Computed values

Within MACE-MPA-0 (machine-learned potential), K1 Na1 O4 Zn3 in Cm, No. 8 (+1.5% equibiaxial strain in (001)) is found to have a cell volume per atom of 14 Å3/atom.
Co3 Fe1 Sc2 in P6_3/mmc, No. 194 was studied in SevenNet-l3i5 (machine-learned potential), where its lowest zone-centre optic mode frequency (negative when imaginary) equals 84.23 cm-1.
Within G0W0+BSE, Hf2 O8 Ti1 Zr1 in C2/m, No. 12 (+1.5% equibiaxial strain in (001)) is found to have an exciton binding energy (lowest direct state) of 0.598 eV and a RI at 589 nm (incl. excitons) of 2.181.
Within HSE06+BSE, Al1 Ga1 O3 in Pnma, No. 62 (in the ScAlO3 lattice) is found to have a R at 589 nm of 12.03 % and a real refractive index (589 nm) of 2.062.
Within r2SCAN meta-GGA, TaNb2WC4 in R3m (R3m order with 10% unlike pairs) is found to have a density of 11.30 g/cm^3, an average nearest-neighbour interatomic distance of 2.209 angstrom, a lattice parameter a of 3.147 angstrom and a unit-cell parameter c of 61.54 angstrom.
Cd5 Mg1 S5 Se1 in Cm, No. 8 was studied in PET-OMat-S+D3(BJ) (machine-learned potential), where its lowest zone-centre optic mode frequency (negative when imaginary) equals 36.85 cm-1.
Within DFT (PBEsol), MgNi2 in Pnma is found to have a cell volume per atom of 12 Å3/atom. In the lab, MgNi2 (P63/mmc) shows a volume of 13.29 Å³/atom (diffraction).
Sr4In2Ag6Sn3Ge5 in Fmm2 was studied in PET-MAD-S 1.6 (machine-learned potential), where its cell volume per atom equals 24 Å3/atom.